Task: estimate the r2SCAN result for ordered In0.8Ga0.2P (Imm2) (-2.4% uniaxial strain along [001]).
Answer: atomic volume 24.4 A^3/atom

Q: What does PBE give for TaBaO3 (Pm-3m)?
A: The atomic volume is 14.0 A^3/atom.

In experiments on Pt2Si (I4/mmm) at ambient pressure, the volume is 15.49 Å³/atom (diffraction).
Task: estimate the PBEsol result for Pt2Si (P63/mmc) (at 10 GPa).
Answer: atomic volume 13.9 A^3/atom

Q: What does PBE+D3(BJ) give for HfSeTe (P3m1)?
A: The atomic volume is 26.5 A^3/atom.

In the lab, unstrained CdCsCl3 (Pm-3m) shows a volume of 28.12 Å³/atom (diffraction).
Q: What does BLYP give for cubic perovskite CdCsCl3 (+3% biaxial strain in the (001) plane)?
A: The atomic volume is 33.8 A^3/atom.

Q: What does PBE give for Zn2NBr (Pnma) (+2.4% biaxial strain in the (100) plane)?
A: The atomic volume is 19.4 A^3/atom.

Q: What does AM05 give for NbTiCl6 (Fm-3m) (at 1 GPa)?
A: The atomic volume is 27.0 A^3/atom.

Experiment gives InN (P63mc) a volume of 15.39 Å³/atom (diffraction).
Q: What does r2SCAN give for wurtzite InN?
A: The atomic volume is 15.6 A^3/atom.

Q: What does SevenNet-0 (machine-learned potential) give for NbZrPb2O6 (P4/mmm) (-1% biaxial strain in the (001) plane)?
A: The atomic volume is 14.2 A^3/atom.

Q: What does r2SCAN give for Cd4Se2STe (Pmm2) (+1.5% uniaxial strain along [100])?
A: The atomic volume is 29.5 A^3/atom.

Q: What does SevenNet-l3i5 (machine-learned potential) give for CaBe3O8 (R-3)?
A: The atomic volume is 7.0 A^3/atom.

Task: estimate the PBE+D3(BJ) result for In8TeSSe6 (Cm) (+1.6% biaxial strain in the (100) plane).
Answer: atomic volume 30.3 A^3/atom